At the r²SCAN level, orthorhombic LaAuAl2 [Cmcm] shows a permittivity at 633 nm (ε1) of 6.2 and a permittivity at 633 nm (ε2) of 29.

At the r²SCAN level, Ca5Ag2In [I4/mcm] shows a volume of 30 Å³ per atom.

At the r²SCAN+rVV10 level, C24H12F8I2N6O2 [P-1] shows an electron density of states mass of 4.5 m_e, an effective density of conduction states at 300 K of 2.4e+20 per cm³, a distance to the next conduction band of 0.84 eV, a hole mass of 20 m_e, a hole density of states mass of 12 m_e and an effective density of valence states at 300 K of 1.1e+21 per cm³.

According to r²SCAN, tetragonal MgHfAu2 [P4/mmm] has a volume of 18 Å³ per atom.

According to r²SCAN, monoclinic CsScH2As2O8 [P2_1/c] has a mean Bader basin volume (Cs) of 35.8 Å³, a mean Bader basin volume (Sc) of 8.4 Å³, a mean Bader basin volume (H) of 1.8 Å³, a mean Bader basin volume (As) of 7.7 Å³ and a mean Bader basin volume (O) of 16.5 Å³.

At the r²SCAN+rVV10 level, NbS2BrCl [P-1] shows a hole mass (at 5° from c) of 1.1 m_e, a hole mass (at 24° from the normal to the bc plane) of 4.2 m_e and a hole mass (at 16° from [110]) of 14 m_e.

At the r²SCAN+U level, CeAsO4 [P21/c] shows a site moments (Ce) of 0.95 μB.

According to r²SCAN, trigonal Rb2Sc2In2O7 [P-31m] has a mean Bader basin volume (Rb) of 22.7 Å³, a mean Bader basin volume (Sc) of 8.4 Å³, a mean Bader basin volume (In) of 14.1 Å³ and a mean Bader basin volume (O) of 15.1 Å³.

At the r²SCAN level, Sr2Cu4ZnGe3 [P-4m2] shows a bulk modulus of 78 GPa.

According to r²SCAN+rVV10, triclinic CuC10N2H8Br4 [P-1] has a mean electron effective mass of 20.00 electron masses.

At the r²SCAN level, monoclinic TlGd(CO3)2 [C2/c] shows an electrons per atom (filled shells, Tl 6s) of 1.9, a band centre from the valence band top (filled shells, Tl 6s) of -2.37 eV, an electrons per atom (filled shells, Tl 6p) of 0.4, a band centre from the valence band top (filled shells, Tl 6p) of -3.30 eV, an electrons per atom (filled shells, Gd 5d) of 1.1 and a band centre from the valence band top (filled shells, Gd 5d) of -4.13 eV.

According to r²SCAN, Cs2Zn2O3 [C2/m] has a volume of 19 Å³ per atom.

At the r²SCAN level, monoclinic Sr2GdOsO6 [C2/m] shows a sizes of spin moments (with spin-orbit coupling, Gd) of 6.79 μB and a sizes of spin moments (with spin-orbit coupling, Os) of 1.33 μB.

At the r²SCAN level, trigonal LaAl2C2 [P-3m1] shows a volume of 14 Å³ per atom.

According to r²SCAN, B2 nickel monosilicide (remark: metallic, and in good metals electrons carry most of the heat) has an electronic thermal conductivity by Wiedemann Franz at 300 K of 38 W/(m K), a bulk over shear modulus of 7.20, a longitudinal sound speed of 6.02 km/s, a transverse sound speed of 2.06 km/s, a mean sound speed of 2.34 km/s, a Debye temperature of 314 K and a minimum lattice thermal conductivity of 1.1 W/(m K). In experiments on NiSi (Pnma), the Debye temperature is 497 K (single crystal, calorimetric, T^3 term of the low-temperature specific heat).

At the r²SCAN level, triclinic AgInSn [P1] shows a mean Bader charge (Ag) of -0.41 e, a mean Bader charge (In) of 0.30 e and a mean Bader charge (Sn) of 0.12 e.